Q: What does DFT (PBEsol) give for Pt3NiCu8 (Pmmm, orthorhombic) (+0.75% uniaxial strain along [100])?
A: The electronic density of states near the Fermi level (within about 0.4 eV) is 0.606 states/eV per atom, the elastic strain energy is 0.216 meV/atom and the longitudinal stress in uniaxial tension (+) or compression (−) is 0.794 GPa.

Task: estimate the DFT (PBE) result for Ta2NbN3 (P-6m2, hexagonal) (+1.6% uniaxial strain along [1-100]).
Answer: lattice constant a 2.987 Å, c-axis length 8.667 Å, calculated density 12.45 g/cm³, average nearest-neighbor distance 2.234 Å, d_min(N–first shell) 2.231 Å and maximum first-shell bond length around nitrogen 2.258 Å

Task: estimate the DFT (r2SCAN) result for CoAl3 (P4/mmm, tetragonal) (+2.4% biaxial strain in the (001) plane, other dimensions held).
Answer: calculated band-gap energy 0.00 eV

Task: estimate the HSEsol result for Pb3HfTi2O9 (P-3m1, trigonal).
Answer: calculated band-gap energy 3.32 eV

Q: What does DFT (LDA) give for titanium aluminium carbide 312 MAX phase (remark: doubtful: it includes the strain energy of another functional's geometry)?
A: The formation energy from the elements is -0.85 eV/atom.

Task: estimate the DFT (PBEsol) result for Sr2TiRuO6 (P4/mmm, tetragonal) (remark: without LO-TO splitting).
Answer: ω_max(Γ) 735 cm⁻¹

Q: What does DFT (r2SCAN) give for HfNb2CN2 (P3m1, trigonal) (-2% biaxial strain in the (11-20) plane)?
A: The atomic volume is 10.9 Å³/atom.

Q: What does DFT (r2SCAN) give for BaMgB8 (Pmn21, orthorhombic)?
A: The calculated band-gap energy is 0.00 eV.

Task: estimate the SevenNet-l3i5+D3(BJ) (machine-learned potential) result for In3GaSe3S (P3m1, trigonal) (+1.5% biaxial strain in the (0001) plane, other dimensions held).
Answer: elastic strain energy 3.846 meV/atom and ⟨σ_∥⟩ (tension positive) 1.417 GPa

Q: What does MACE-MPA-0 (machine-learned potential) give for titanium monosilicide (Fm-3m, cubic)?
A: The atomic volume is 16.1 Å³/atom.

Q: What does DFT (PBE) give for D022 zirconium trialuminide?
A: The lowest optical-branch frequency at the BZ center (negative for an imaginary mode) is 126.4 cm⁻¹.

Q: What does DFT (PBE) give for KInOS (Pmm2, orthorhombic)?
A: The formation energy from the elements is -1.11 eV/atom.

Task: estimate the DFT (PBE) result for ScIn2GaO6 (R-3, rhombohedral) (R-3 order with 0% unlike pairs).
Answer: formation energy from the elements -2.09 eV/atom

Q: What does DFT (PBE) give for CoNiSi4 (R-3m)?
A: The electronic density of states near the Fermi level (within about 0.2 eV) is 0.195 states/eV per atom.

Task: estimate the DFT (r2SCAN) result for rutile-type silicon(IV) oxide.
Answer: bulk modulus B_0 310 GPa
Experiment gives it a bulk modulus of 306 GPa (rutile type, single crystal, Brillouin scattering).

Q: What does DFT (r2SCAN) give for Al6NP2As3 (P3m1, trigonal)?
A: The lattice constant a is 3.827 Å, the c-axis length is 18.75 Å, the calculated density is 3.230 g/cm³ and the average nearest-neighbor distance is 2.278 Å.

Task: estimate the DFT (PBEsol) result for α-LiAlO2 (R-3m).
Answer: m_e* 0.52 mₑ

Q: What does SevenNet-l3i5 (machine-learned potential) give for rhombohedral LaAlO3 (R-3c) (remark: doubtful: the cell is unstable against strain in DFT)?
A: The bulk modulus B_0 is 182 GPa.
Experiment gives LaAlO3 (R-3c) a bulk modulus of 177 GPa (rhombohedral perovskite, XRD).

Task: estimate the DFT (PBEsol) result for CdCuGa4O8 (F-43m, cubic).
Answer: total magnetic moment per atom 0.07 μB/atom

Q: What does PET-OMAD-S (machine-learned potential) give for Ge2BiSc3Te8 (Pm) (remark: without LO-TO splitting)?
A: The ω_max(Γ) is 258 cm⁻¹.

Task: estimate the PET-OMat-S (machine-learned potential) result for CrMn2ScN (P4/mmm, tetragonal).
Answer: bulk modulus B_0 149 GPa

Task: estimate the DFT (PBE) result for Ge5C7 (P3m1, trigonal).
Answer: calculated density 5.236 g/cm³, average nearest-neighbor distance 1.818 Å, lattice constant a 2.982 Å, c-axis length 18.41 Å and mean bond length between the C site and its 4 nearest neighbours 1.811 Å

Task: estimate the DFT (LDA) result for zirconium orthogermanate (Pmmn, orthorhombic).
Answer: atomic volume 10.2 Å³/atom
In the lab, ZrGeO4 (I41/a) shows a volume of 10.41 Å³/atom (diffraction).

Task: estimate the DFT (PBEsol) result for normal spinel Mg2TiO4 (Fd-3m) (on the lattice of Fe2TiO4).
Answer: Voigt–Reuss–Hill shear modulus 81.91 GPa, Young's modulus (Voigt–Reuss–Hill average) 209.2 GPa, elastic constant C11 247.6 GPa, elastic constant C12 110.8 GPa and elastic constant C44 92.40 GPa

Q: What does GLLB-SC give for a sheet of HfZrSe4 (+2.4% uniaxial strain in its plane, at right angles to a shortest lattice vector, other dimensions held)?
A: The calculated direct band gap is 1.234 eV.

Q: What does DFT (PBEsol) give for RuW2NbO8 (Cmmm, orthorhombic) (at 9 GPa)?
A: The atomic volume is 10.7 Å³/atom.

Q: What does DFT (PBE) give for lithium manganese dioxide (P-1, triclinic) (-3% biaxial strain in the (001) plane)?
A: The total magnetic moment per atom is 0.00 μB/atom.

Task: estimate the DFT (PBE) result for GeSiO4 (C2, monoclinic) (+1.5% biaxial strain in the (001) plane).
Answer: atomic volume 16.6 Å³/atom

Q: What does vdW-DF-C09 give for Cd4S3Te (P3m1, trigonal) (-3.6% biaxial strain in the (0001) plane)?
A: The atomic volume is 26.2 Å³/atom.

Task: estimate the hybrid DFT (HSE06) result for Zr2HfSiO8 (I-4m2, tetragonal) (on the lattice of Zr2TiSiO8).
Answer: calculated band-gap energy 6.12 eV

Q: What does rev-vdW-DF2 give for PbBeS2 (P-6m2, hexagonal)?
A: The atomic volume is 24.0 Å³/atom.

Task: estimate the PET-OMat-S (machine-learned potential) result for HfNbC2 (P4/mmm, tetragonal) (+4.5% biaxial strain in the (001) plane, other dimensions held).
Answer: lowest optical-branch frequency at the BZ center (negative for an imaginary mode) 155.7 cm⁻¹